When As_S (next to 3 Cd and 1 Mg) in ordered Mg0.5Cd0.5S (P3m1) (substitution level 1/18) is calculated with GGA-PBE, the calculated widest band gap in the vicinity of the Fermi level is 1.300 eV and the calculated energy gap between occupied and unoccupied states is 0.000 eV.
We ran Stillinger-Weber (force field) on CdZn4S4Se (R3m) and found that its shear modulus (VRH average) is 33.85 GPa, its modulus of elasticity (Hill average) is 89.11 GPa, its C11 is 127.6 GPa, its C12 is 55.89 GPa, its C13 is 56.01 GPa and its C33 is 137.4 GPa.
When CuSnO2 (P4mm) is calculated with SevenNet-0 (machine-learned potential) (remark: doubtful: it includes the strain energy of another functional's geometry), the ΔEf is -0.90 eV atom⁻¹.
We ran GGA-PBEsol on In_Sn (next to 2 S and 4 Se) in a sheet of GeSSe5Sn2 (x_In = 7.14%) and found that its highest spin magnetic moment among all atomic sites is 0.066 μB.
We ran rev-vdW-DF2 on a sheet of Bi3SbTe6 (Cm) (1 layer) (remark: doubtful: the k-points may have missed a band edge, or a crossing of bands) and found that its calculated Eg (direct) is 1.174 eV.
We ran DFT-LDA on V_Nb[0] in B2NbSc (Pmn21) (calculated in a cell of 32 atoms) and found that its DOS within ~0.4 eV of EF is 0.593 states/eV per atom.
We ran r2SCAN meta-GGA on ordered W0.75Mo0.25Si2 (Cmmm) and found that its lattice parameter a is 4.541 Å, its unit-cell parameter b is 7.807 Å, its unit-cell edge length c is 9.085 Å, its theoretical density is 8.993 g/cm^3, its mean NN distance is 2.587 Å and its shortest interatomic distance is 2.573 Å.
When AlInO3 (R3m) is calculated with MACE-MPA-0 (machine-learned potential), the bulk modulus B0 is 178 GPa.
We ran GGA-PBE on Si7Ge (R3) and found that its ΔEf is 0.17 eV atom⁻¹.
We ran DFT-LDA on a (0001)-oriented layered hexagonal aluminium nitride surface (8.4 Å thin film) and found that its calculated energy gap is 3.32 eV. In the lab, bulk AlN (phase not stated) shows a band gap of 6.2 eV (extrapolated to 0 K, Varshni fit).
We ran GGA-PBEsol on O_F in rutile nickelous fluoride (P42/mnm) ((001)-oriented, in-plane biaxial strain of -0.8%, 1 of 16 sites doped) and found that its total spin magnetic moment of the cell is 1 μB and its highest spin magnetic moment among all atomic sites is 1.617 μB.
When a freestanding sheet of BiSbTe3 (C2/m) (1L nanosheet) is calculated with PBE+D3(BJ), the mean NN distance is 3.025 Å, the thickness excluding van der Waals radii is 7.507 Å, the lattice parameter a is 4.291 Å and the unit-cell parameter b is 7.445 Å.
When In2S2Te (Imm2) is calculated with GGA-PBE, the ΔEf is -0.44 eV atom⁻¹.
When HfZr2TiS8 (Amm2) is calculated with HSE06 hybrid DFT, the calculated energy gap is 1.67 eV.
We ran GGA-PBE on the (10-10) surface of LiI (P63mc) (4.0 Å film) and found that its mean NN distance is 2.689 Å, its film thickness (nucleus to nucleus) is 1.774 Å and its shortest interatomic distance is 2.689 Å.
When a (1 0 0)-oriented AsIn3P2 surface (I4/mmm) (7.8 Å thin film) is calculated with r2SCAN meta-GGA, the WF is 4.91 eV.
When a (0001) film of MgTiO3 (about 9 Å thick, with Sr for the outermost Mg) is calculated with HSE03, the calculated Eg (direct) is 3.261 eV.
When Cr2MoWN4 (Fmm2) is calculated with DFT-LDA (remark: doubtful), the atomic volume is 8.9 Å^3/atom.
When monoclinic CuMnO2 is calculated with GGA-PBEsol (remark: not the ground state), the DOS within ~0.4 eV of EF is 0.198 states/eV per atom, the degree of spin polarisation around EF is 34.36 % and the highest spin magnetic moment among all atomic sites is 3.175 μB. Experimentally, it has an ordered moment of 3.03 μB (for Mn, 4 K, neutron powder diffraction).
When the (100) surface of YSc2InN4 (I-4m2) (11.6 Å film) is calculated with r2SCAN meta-GGA, the specific surface energy is 1.09 J m-2.
We ran PET-OMAD-S (machine-learned potential) on ordered Sn0.5Ge0.5Se0.5Te0.5 (Amm2) and found that its ΔEf is -0.25 eV atom⁻¹.
We ran SCAN on a (11-20)-oriented Al3AsNP surface (P3m1) (7.3 Å thin film) and found that its electron affinity (EA) is 3.82 eV.
We ran HSE06@PBE on a freestanding sheet of ordered Sb2Te1.5S1.5 and found that its electron affinity (EA) is 4.11 eV.
We ran GGA-PBE on a (11-20)-oriented AlBP2 surface (P3m1) (13.9 Å thin film) and found that its ionisation energy is 4.55 eV.
We ran B3LYP on a neutral Ga vacancy (site 3 of 4) in Ga4AlAs5 (R3m) (30-atom cell) (remark: doubtful) and found that its total spin magnetic moment of the cell is 0.000 μB and its highest spin magnetic moment among all atomic sites is 0.000 μB.
We ran HSE06@PBE on AgAu3Cs4O4 (Fmm2) and found that its calculated widest band gap in the vicinity of the Fermi level is 2.692 eV and its calculated energy gap between occupied and unoccupied states is 2.692 eV.
When GeHf2O6 (C222) is calculated with GGA-PBE, the calculated widest band gap in the vicinity of the Fermi level is 4.349 eV and the calculated energy gap between occupied and unoccupied states is 4.349 eV.
When Cd4Hg2S5Se (P3m1) is calculated with PET-OMat-S (machine-learned potential), the shear modulus (VRH average) is 16.80 GPa, the modulus of elasticity (Hill average) is 45.28 GPa, the C11 is 77.46 GPa, the C12 is 38.18 GPa, the C13 is 33.00 GPa and the C33 is 83.58 GPa.
We ran PBE+D3(BJ) on Nb2SSe3 (P3m1) (remark: doubtful) and found that its DOS within ~0.4 eV of EF is 0.703 states/eV per atom.
We ran PET-OMat-S (machine-learned potential) on the (100) surface of In5P3As2 (I-4m2) (8.6 Å film) and found that its specific surface energy is 0.51 J m-2.
We ran GGA-PBEsol on Zr5TiN6 (Pmmm) and found that its DOS within ~0.4 eV of EF is 0.348 states/eV per atom.
We ran SevenNet-l3i5 (machine-learned potential) on BeO4Zn3 (Cm) and found that its shear modulus (VRH average) is 48.98 GPa and its modulus of elasticity (Hill average) is 131.5 GPa.